RhCuAl4 (P4/mmm) by GGA-PBEsol -> cell volume per atom 16.3 Å³/atom
orthorhombic Ni2Ag3Cu2Ga (Pmmm, No. 47) by GGA-PBE -> cell volume per atom 14.2 Å³/atom
monoclinic ordered Sn0.25Ge0.75Se0.75Te0.25 (Pm, No. 6) by rev-vdW-DF2 -> cell volume per atom 25.6 Å³/atom
WO3 (Cmcm) by PET-OMAD-S (machine-learned potential) -> cell volume per atom 14.0 Å³/atom; vs experimental value: WO3 (P21/c): volume 13.24 Å³/atom (diffraction)
β-tin nitride, (0001)-plane biaxial strain: -1% by revPBE+D3(BJ) -> cell volume per atom 16.9 Å³/atom
Sc2Y2AlN5 (R3m) by GGA-PBEsol -> cell volume per atom 11.8 Å³/atom
monoclinic CsYGa4H4 (P2/m, No. 10) by GGA-PBEsol -> cell volume per atom 15.7 Å³/atom
cubic RbFe2O6 (Fd-3m, No. 227) by GGA-PBEsol -> cell volume per atom 12.3 Å³/atom
monoclinic ordered Sn0.5Ge0.5S0.25Se0.75 (Pm, No. 6) by rev-vdW-DF2 -> cell volume per atom 25.0 Å³/atom
CuSbS2 (Pnma) by PET-OMat-S (machine-learned potential) -> cell volume per atom 21.2 Å³/atom; vs experimental value: volume 20.70 Å³/atom (diffraction)
orthorhombic AsVO4 (Cmcm, No. 63) by CHGNet 0.3.0 (machine-learned potential) -> cell volume per atom 12.3 Å³/atom
In3Te2S (I4/mmm), at 3 GPa by GGA-PBEsol -> cell volume per atom 25.6 Å³/atom